Computed values

Formula & Symmetry & System & Functional & Remark & Result & measured \\
\hline
ordered In$_{0.4}$Al$_{0.6}$Bi & R3m & - & PET-OMat-S (machine-learned potential) & without LO-TO splitting & highest phonon wavenumber at q = 0 (without LO–TO splitting) 271 1/cm & - \\
WRh & P4/mmm & - & r²SCAN & without LO-TO splitting & highest phonon wavenumber at q = 0 (without LO–TO splitting) 181 1/cm & - \\
VRu2TaO8 & Cmm2 & - & GGA-PBEsol & - & average DOS within approximately ±0.4 eV of the Fermi level 0.399 states/eV per atom & - \\
Co3InSnS2 & R-3m & +2.25% shear strain between [11-20] and [0001] & GW (G₀W₀@PBE) & doubtful: the step to a band edge, which was taken from another method's bands, may not hold here & computed band gap E$_{g}$ 0.5 eV & - \\
wurtzite AlN & P6$_{3}$mc & - & GGA-PBE & - & Hill-averaged shear modulus G$_{H}$ 120.4 GPa; VRH-averaged elastic modulus E 299.1 GPa; elastic tensor component C$_{11}$ 372.8 GPa; elastic tensor component C$_{12}$ 127.7 GPa; elastic tensor component C$_{13}$ 97.04 GPa & shear modulus = 130 GPa (polycrystal, ultrasonic), Young's modulus = 310 GPa (ceramic, 99.8% purity), C11 = 411 GPa (wurtzite, single crystal, Brillouin scattering), C12 = 140 GPa (wurtzite, 300 K), C13 = 99 GPa \\
Zr$_{2}$Fe$_{3}$Ge & P6$_{3}$/mmc & - & r²SCAN & doubtful & atomic volume 15 A^3/atom & - \\
Au$_{3}$Cu$_{3}$Sn$_{5}$Bi & P3m1 & - & GGA-PBEsol & - & enthalpy of formation -0.1 eV/atom & - \\
GaAl$_{2}$N$_{3}$ & Cm & Cm ordering, 39% unlike pairs & PET-MAD-S 1.6 (machine-learned potential) & - & energy measured from that of the Cm ordering with an unlike-pair fraction of 50% 2.000 meV per atom & - \\
TiCo2Ni & P4/mmm & +1.6% biaxial strain in the (100) plane & GGA-PBEsol & - & c-axis lattice parameter 3.595 Å; ρ 8.249 g/cm^3; avg. NN distance r$_{NN}$ 2.504 Å; shortest Co–X distance (X in the first shell) 2.504 Å; distance from Co to its farthest first-shell neighbor 2.546 Å; strain along the (100) plane normal -1.786 % & - \\
ordered Al$_{0.75}$In$_{0.25}$P & P$\bar{4}$3m & (001) biaxial strain, ε$_{∥}$ = +1%, ε$_{⊥}$ = 0 & GW (G₀W₀@PBEsol) & - & computed band gap E$_{g}$ 2.2 eV & - \\
In$_{3}$Ga$_{4}$AlAs$_{8}$ & Pm & lattice parameters set to In$_{3}$Ga$_{4}$AlP$_{8}$ values & GGA-PBE & - & electron effective mass 0.05 m0 & - \\
GaAlNP & R3m & - & PBEsol+D3(BJ) & - & bulk modulus B$_{0}$ 115 GPa & - \\
CuIn$_{3}$ & R$\bar{3}$m & - & GGA-PBEsol & - & average DOS within approximately ±0.2 eV of the Fermi level 0.370 states/eV per atom & - \\
monoclinic AgO & - & under biaxial strain of +1.6% in the (001) plane & WC & doubtful & elastic strain energy 1.852 meV per atom; average in-plane stress (tensile positive) 1.464 GPa & - \\
Sr$_{2}$HfSnO$_{6}$ & P4/mbm & - & GGA-PBE & without LO-TO splitting & highest phonon wavenumber at q = 0 (without LO–TO splitting) 787 1/cm & - \\
HgTe & I$\bar{4}$m2 & - & GGA-PBEsol & - & computed band gap E$_{g}$ 0.0 eV & HgTe (F-43m): band gap = 0.0 eV (300 K) \\
ordered W$_{0.25}$Mo$_{0.75}$O$_{3}$ & Pm & - & HSE & - & computed band gap E$_{g}$ 2.6 eV & - \\
ordered Hf$_{0.5}$Zr$_{0.5}$N & P$\bar{6}$m2 & under uniaxial strain of -0.8% in the [1$\bar{1}$00] direction & GGA-PBEsol & - & atomic volume 12 A^3/atom & - \\
ordered In$_{0.25}$Ga$_{0.75}$N & P$\bar{4}$m2 & under biaxial strain of +2.4% in the (001) plane & GW (G₀W₀@PBE) & - & computed band gap E$_{g}$ 1.6 eV & In0.25Ga0.75N (alloy, wurtzite, P63mc): band gap = 2.71 eV (film, spectroscopic ellipsometry) \\
VPtNi & Imm2 & under uniaxial strain of -1% in the [100] direction & GGA-PBEsol & - & atomic volume 13 A^3/atom & - \\
ordered Ga$_{1.5}$Al$_{0.5}$O$_{3}$ & R3 & under uniaxial strain of -0.75% in the [0001] direction & GGA-PBEsol & - & lowest optical-branch frequency at the BZ center (negative for an imaginary mode) 167.4 1/cm; average high-frequency dielectric constant 4.055; polarization-averaged long-wavelength refractive index 2.014; birefringence Δn (n$_{e}$ − n$_{o}$) -0.034 & - \\
rutile (TiO$_{2}$) & - & under biaxial strain of +1.5% in the (001) plane & PET-OMat-S (machine-learned potential) & - & elastic strain energy 5.028 meV per atom; average in-plane stress (tensile positive) 4.862 GPa & - \\
TaNb$_{2}$VO$_{10}$ & Pm & - & GGA-PBEsol & - & atomic volume 13 A^3/atom & - \\
Na$_{5}$Mn$_{7}$O$_{16}$ & P2/m & - & r²SCAN & - & net magnetization 0.8 μB per atom & - \\
ZrNb7N8 & C2/m & -1% biaxial strain in the (010) plane & GGA-PBE & - & average DOS within approximately ±0.4 eV of the Fermi level 0.375 states/eV per atom; elastic strain energy 3.502 meV per atom; average in-plane stress (tensile positive) -4.676 GPa & - \\
Fe$_{2}$PtNi & Pmmm & - & revPBE & - & average DOS within approximately ±0.2 eV of the Fermi level 0.595 states/eV per atom; Fermi velocity averaged over the Fermi surface 4.302 10⁵ m/s; spin polarization P close to the Fermi level -41.98 %; largest on-site spin moment 2.727 μB & - \\
PbBrI & P3m1 & - & HSE06@PBE & - & computed lowest direct band-gap energy E$_{dir}$ 3.077 eV & - \\
L12 TaRh$_{3}$ & - & - & PET-MAD-S 1.6 (machine-learned potential) & - & lowest optical-branch frequency at the BZ center (negative for an imaginary mode) 123.7 1/cm & - \\
PbRuO3 & Pm-3m & - & r²SCAN & doubtful & atomic volume 12 A^3/atom & - \\
Gd$_{2}$O$_{3}$ & P$\bar{4}$m2 & - & LDA+U & - & computed band gap E$_{g}$ 1.3 eV & Gd2O3 (Ia-3): band gap = 5.5 eV \\
TiRuCN & R3m & - & GGA-PBEsol & - & lowest optical-branch frequency at the BZ center (negative for an imaginary mode) 140.1 1/cm & - \\
Ga2Al3As4P & R3m & - & GFN1-xTB (tight binding) & - & atomic volume 22 A^3/atom & - \\